r2SCAN gives Fe5Al4Si (P4/mmm) an energy above hull (E_hull) of 28 meV/atom, a density of states at the Fermi level of 0.39 per eV per atom, an unenhanced Sommerfeld coefficient γ of 9.2 mJ/(mol K²) and a ρ_calc of 5.71 g cm⁻³.
r2SCAN predicts that Y2MgCo9 (R3m) has an energy above hull (E_hull) of 15 meV/atom, a density of states at the Fermi level of 0.66 per eV per atom and an unenhanced Sommerfeld coefficient γ of 18.7 mJ/(mol K²).
r²SCAN+rVV10 predicts that RbY₆C₂Br₁₂ (P-1) has an energy above hull (E_hull) of 0.0 meV/atom, a cohesive energy E_c of 4.76 eV/atom and a ρ_calc of 4.35 g cm⁻³.
r²SCAN+rVV10 predicts that SbTe (Imm2) has an energy above hull (E_hull) of 79 meV/atom, an unenhanced Sommerfeld coefficient γ of 0.14 mJ/(mol K²) and a DFT+SOC formation energy of -0.029 eV/atom.
r2SCAN predicts that CaIn₆Ga (P4/mmm) has an energy above hull (E_hull) of 80 meV/atom.
r2SCAN gives V₃Zn₄ (P2₁/m) an energy above hull (E_hull) of 93 meV/atom.
r2SCAN gives FeB-type LaSi an energy above hull (E_hull) of 0.0 meV/atom, a cohesive energy E_c of 5.10 eV/atom, a density of states at the Fermi level of 0.70 per eV per atom, an unenhanced Sommerfeld coefficient γ of 3.28 mJ/(mol K²) and a ρ_calc of 5.35 g cm⁻³. When it is measured, the Sommerfeld coefficient is 5.34 mJ/(mol K²) (from the low-temperature heat capacity, on a polycrystal) and the density is 5.386 g/cm³ (orthorhombic, X-ray density).
r²SCAN+rVV10 predicts that YSbTe (P4/nmm) has an energy above hull (E_hull) of 0.0 meV/atom.
r2SCAN predicts that Cr₂FeNi (Cmm2) has an energy above hull (E_hull) of 155 meV/atom, a cohesive energy E_c of 3.97 eV/atom, a density of states at the Fermi level of 0.77 per eV per atom, an unenhanced Sommerfeld coefficient γ of 7.32 mJ/(mol K²) and a ρ_calc of 7.51 g cm⁻³.
r²SCAN+rVV10 predicts that La₄CoBr₅ (C2/m) has an energy above hull (E_hull) of 15 meV/atom, a cohesive energy E_c of 4.54 eV/atom and a ρ_calc of 5.06 g cm⁻³.
r2SCAN gives Y₃Al₃Si (Imm2) an energy above hull (E_hull) of 87 meV/atom, a cohesive energy E_c of 4.56 eV/atom, a density of states at the Fermi level of 0.45 per eV per atom and an unenhanced Sommerfeld coefficient γ of 7.49 mJ/(mol K²).
r²SCAN+U predicts that K₂AgCoF₆ (C2/m) has an energy above hull (E_hull) of 2 meV/atom and a ρ_calc of 3.97 g cm⁻³.
r²SCAN+rVV10 gives InNpI4 (C2/c) an energy above hull (E_hull) of 65 meV/atom.
r2SCAN gives La₃PdGe₃ (Imm2) an energy above hull (E_hull) of 42 meV/atom, a cohesive energy E_c of 4.88 eV/atom, a density of states at the Fermi level of 0.45 per eV per atom and an unenhanced Sommerfeld coefficient γ of 7.42 mJ/(mol K²).
r2SCAN gives Dy₂Tl (Pmmn) an energy above hull (E_hull) of 19 meV/atom.
r2SCAN predicts that In₈Ga₂Sn (C2/m) has an energy above hull (E_hull) of 83 meV/atom.